{"formula": "MgZn6S6Se", "sg": "R3m, no. 160", "case": "+2% biaxial strain in the (0001) plane", "xc": "PET-OMat-S+D3(BJ) (machine-learned potential)", "energy relative to the unstrained cell [meV/atom]": 7.089, "mean in-plane stress, positive in tension [GPa]": 2.703}
{"formula": "CaCoOS", "sg": "Cmc2_1, no. 36", "xc": "mTASK", "magnetic moment [μB per atom]": 0.0}
{"formula": "Sr2Fe2OSe2F2", "sg": "I4/mmm, no. 139", "case": "spins ferromagnetic", "xc": "PBEsol", "formation energy [eV per atom]": -2.0}
{"formula": "Ca3CdZn2N2As2", "sg": "Pm, no. 6", "xc": "PBEsol", "median energy of the optical transitions [eV]": 3.311}
{"formula": "4Hc-TaSe2", "experiment": "volume = 21.75 Å³/atom (diffraction)", "xc": "r²SCAN+D3(BJ)", "volume [Å³ per atom]": 22}
{"formula": "Sc4FePd2Zn", "sg": "R-3m, no. 166", "xc": "r²SCAN+rVV10", "density of states within about 0.2 eV of the Fermi level [states/eV per atom]": 0.554}
{"formula": "TiCoIrCu", "sg": "P4_222, no. 93", "xc": "r2SCAN", "magnetic moment [μB per atom]": 0.3}
{"formula": "C2H3P", "sg": "Cmc21", "case": "at 3 GPa", "xc": "HSE06+D3", "volume [Å³ per atom]": 11}
{"formula": "Na3AsS4", "sg": "I-43m, no. 217", "xc": "HSE06", "calculated smallest direct gap [eV]": 2.800, "hole mass (harmonic mean over directions) [m_e]": 0.976}
{"formula": "FeAl", "sg": "Pm-3m, no. 221", "experiment": "volume = 12.32 Å³/atom (diffraction)", "xc": "MEAM (force field)", "volume [Å³ per atom]": 12}
{"formula": "MoMn2AlB4", "sg": "Pmmm, no. 47", "xc": "r2SCAN", "density [g/cm³]": 6.181, "mean distance to the nearest neighbour [Å]": 1.977, "lattice constant a [Å]": 2.983, "lattice constant b [Å]": 3.055, "lattice constant c [Å]": 8.137, "mean distance from the Mo site to its 12 nearest neighbours [Å]": 2.360}
{"formula": "Co6Al", "sg": "R-3, no. 148", "case": "at 6 GPa", "xc": "PBEsol", "magnetic moment [μB per atom]": 1.3}
{"formula": "CsMnF6", "sg": "R-3m, no. 166", "xc": "MS2", "spin polarisation near the Fermi level [%]": 100, "largest spin moment on one atom [μB]": 1.954}
{"formula": "HfZrVS6", "sg": "R3, no. 146", "xc": "HSE06+D3(BJ)", "largest spin moment on one atom [μB]": 1.553}
{"formula": "Sn5Se5S", "sg": "Cm, no. 8", "xc": "PET-OMAD-S (machine-learned potential)", "lowest optical phonon at the zone centre (negative if imaginary) [cm⁻¹]": 52.40}
{"formula": "LiCdInTe2Se", "sg": "P1", "case": "P1 order with 50% unlike pairs", "xc": "PBEsol", "energy relative to the Cm order [meV/atom]": 26.58}
{"formula": "MnSn2TaO8", "sg": "Imm2, no. 44", "xc": "PBEsol", "remark": "doubtful: the cell isn't fully relaxed", "volume [Å³ per atom]": 12}
{"formula": "ScCuPb", "sg": "P6_3mc, no. 186", "xc": "PBEsol", "density [g/cm³]": 8.963, "mean distance to the nearest neighbour [Å]": 2.699, "lattice constant a [Å]": 4.423, "lattice constant c [Å]": 6.903, "mean distance from the Sc site to its 14 nearest neighbours [Å]": 3.152}
{"formula": "Fe4Ir2GaGe", "sg": "P-4m2", "xc": "r2SCAN", "elastic constant C13 [GPa]": 191.5, "elastic constant C33 [GPa]": 223.7, "elastic constant C44 [GPa]": 121.1, "largest spin moment on one atom [μB]": 3.001, "Poisson's ratio (Hill average)": 0.370, "longitudinal speed of sound in a polycrystal [km/s]": 4.817}
{"formula": "RuNi3Al4", "sg": "P4/mmm, no. 123", "xc": "r2SCAN", "formation energy [eV per atom]": -0.7}
{"formula": "CsCdCoH6", "sg": "P312", "case": "at 3 GPa", "xc": "LDA", "calculated band gap [eV]": 1.6}
{"formula": "WCrSe6", "sg": "P4/nmm, no. 129", "xc": "LAK", "remark": "doubtful: it includes the strain energy of another functional's geometry", "formation energy [eV per atom]": 0.3}
{"formula": "Ta2Cr", "sg": "I4/mmm, no. 139", "case": "+1% uniaxial strain along [110]", "xc": "SCAN", "density of states within about 0.2 eV of the Fermi level [states/eV per atom]": 1.035, "mean Fermi velocity [10⁵ m/s]": 3.998, "energy relative to the unstrained cell [meV/atom]": -0.089, "uniaxial stress, positive in tension [GPa]": 0.378}
{"formula": "Hg2Tl4SeS", "sg": "P2/m, no. 10", "xc": "MACE-MPA-0 (machine-learned potential)", "remark": "doubtful: it relaxed to a cell whose proportions differ from the given one's by over 8%", "volume [Å³ per atom]": 36}
{"formula": "CrSn2", "sg": "P6_222, no. 180", "xc": "PBEsol", "magnetic moment [μB per atom]": 0.8}
{"formula": "NaHCl2", "sg": "Pnnm", "xc": "PBEsol", "hole mass (harmonic mean over directions) [m_e]": 1.359}
{"formula": "Mg6MnAs2", "sg": "P-62m, no. 189", "case": "+1.5% uniaxial strain along [0001]", "xc": "HSE12s", "density of states within about 0.2 eV of the Fermi level [states/eV per atom]": 0.217, "spin polarisation near the Fermi level [%]": -75.18, "largest spin moment on one atom [μB]": 4.442}
{"formula": "In2ScAlO6", "sg": "C2/m, no. 12", "xc": "HSE06+BSE", "refractive index at 589 nm with excitons": 2.192}
{"formula": "RhCo2Ni2Al5", "sg": "P4/mmm, no. 123", "xc": "MACE-MPA-0 (machine-learned potential)", "bulk modulus [GPa]": 184}
{"formula": "In3Ga4P3Sb4", "sg": "R3m, no. 160", "case": "+0.75% uniaxial strain along [0001]", "xc": "HSE06", "calculated band gap [eV]": 0.0}
{"formula": "Cs2CeBr6", "sg": "P-3m1, no. 164", "case": "on the lattice of Cs2CeCl6", "xc": "HSE06", "bulk modulus [GPa]": 23}
{"formula": "KTlO", "sg": "C2/m, no. 12", "xc": "GLLB-SC", "calculated band gap [eV]": 2.9}